At the DFT-r2SCAN level, FeB-type titanium monoboride shows a computed electronic band gap of 0.00 eV. Experiment gives it a band gap of 0 eV (a metal, no gap).
At the DFT-HSE06 level, CsLuCdTe3 (space group Cmcm) shows a computed electronic band gap of 2.18 eV.
According to DFT-r2SCAN, Tm2AlSi2 (space group Immm) (remark: 4f levels left out) has a computed electronic band gap of 0.00 eV.
At the DFT-HSE06 level, BaIn2O4 (space group Pnma) shows a computed electronic band gap of 3.42 eV. When BaIn2O4 (monoclinic, P21/c) is measured, the band gap is 2.8 eV (powder, diffuse reflectance).
According to DFT-r2SCAN, Bi$_{2}$HgS$_{4}$ (space group C2/m, monoclinic) has a computed electronic band gap of 1.66 eV.
At the HSE06+D3 level, CdInAlTe4 (space group I-4) shows a computed electronic band gap of 1.73 eV.
At the r2SCAN+rVV10 level, YWTc$_{2}$ (space group Fm$\bar{3}$m, cubic) shows a computed electronic band gap of 0.00 eV.
At the DD-r2SCANH with spin-orbit coupling level, indium antimonate (space group P2$_{1}$/c, monoclinic) shows a computed electronic band gap of 3.91 eV.
According to r2SCAN+rVV10, Cs$_{2}$Ta$_{3}$SnSb$_{4}$ (space group R$\bar{3}$m, rhombohedral) has a computed electronic band gap of 0.00 eV.
At the DFT-r2SCAN level, Mg$_{4}$PtO$_{6}$ (space group C2/m, monoclinic) shows a computed electronic band gap of 2.75 eV.
According to DFT-HSE06, LiYS$_{2}$ (space group R$\bar{3}$m, rhombohedral) has a computed electronic band gap of 2.84 eV.
At the DFT-r2SCAN level, YBiO$_{2}$Br$_{2}$ (space group P2$_{1}$/m, monoclinic) shows a computed electronic band gap of 3.99 eV.